r2SCAN run on LaMoO3 in #167 finished: net magnetic moment μ = 0.00 μB/atom
PBE run on Gd2MgZn in Fm-3m finished: net magnetic moment μ = 3.75 μB/atom
r2SCAN+rVV10 run on Rb2GeI2Cl4 in I4/mmm finished: net magnetic moment μ = 0.00 μB/atom
PBEsol+DMFT at 600 K, paramagnetic run on tetragonal BaCoS2 in P4/nmm, kelvin: 600 finished: computed energy gap of the paramagnetic state from dynamical mean-field theory = 1.5 eV, largest dynamically screened local magnetic moment along a single axis in the paramagnetic phase (DMFT) = 2.8 Bohr magnetons, max. local √⟨m_z²⟩ (DMFT) = 2.81 Bohr magnetons
r2SCAN+rVV10 run on elpasolite Cs2NaScF6 in #225 finished: heat of formation = -3.64 eV/atom
r2SCAN+rVV10 run on Bi2TiO5 in #107 finished: density = 6.76 g/cm^3, atomization energy per atom = 4.98 eV/atom
r2SCAN run on ZrFeAs in #62 finished: density = 7.67 g/cm^3, formation energy with respect to competing phases = 117 meV per atom, atomization energy per atom = 5.18 eV/atom, DOS at EF = 0.34 per eV per atom
HSE06 run on Ba2YGaTe5 in Ima2 finished: computed VBM–CBM gap = 1.82 eV; vs measured: Ba2YGaTe5 (Cmc21): band gap = 1.08 eV (powder, diffuse reflectance)
PBE run on Li4BO2I3 in P21 finished: heat of formation = -1.64 eV/atom
r2SCAN+U run on Li5Mn2O2F8 in #1 (remark: the magnetic order is undecided) finished: maximum magnetic moment on an individual atom = 3.25 Bohr magnetons, magnetization = 0.00 T, magnetic energy difference ΔE = E_other − EFM (lowest-energy other order) = -34 meV per magnetic atom
r2SCAN+rVV10 run on MnRuAs in #189 finished: modulus of elasticity in shear = 77 GPa, Young's modulus = 201 GPa
r2SCAN+U run on CsCrF3 in #140 finished: heat of formation = -2.87 eV/atom
r2SCAN run on ordered LaAs0.25P0.75 in #166 finished: heat of formation = -1.82 eV/atom
r2SCAN+rVV10 run on SrBiO2Br in #63 finished: K0 = 47 GPa, modulus of elasticity in shear = 25 GPa, Young's modulus = 65 GPa
r2SCAN+U+rVV10 run on Fe3O2Br5 in #5 finished: computed Eg^dir = 2.05 eV
r2SCAN+rVV10 run on Sb3AsTe3 in R3m finished: heat of formation = -0.07 eV/atom
PBE run on Ho5Tl4 in #193 finished: heat of formation = -0.33 eV/atom
r2SCAN run on TiNb4SiB2 in #140 finished: heat of formation = -0.71 eV/atom
r2SCANh run on ZnB2Se4 in #82 finished: V/N = 18.6 Å³ per atom
HSE06 run on wurtzite-derived Mg2SbN3 in #36 finished: computed Eg^dir = 2.77 eV, density = 4.38 g/cm^3, formation energy with respect to competing phases = 43 meV per atom
r2SCAN+U run on BeMnAl2O6 in #4 finished: computed VBM–CBM gap = 2.55 eV
PBEsol run on vanadium antimonide (VSb) in #62 finished: net magnetic moment μ = 0.00 μB/atom
DD-r2SCANH with spin-orbit coupling run on K2NiF4-type Ba2ZrS4 finished: Eg^dir − Eg (DD-r2SCANH) = 0.13 eV
BEEF-vdW run on NaBaSb in #189 finished: heat of formation = -0.89 eV/atom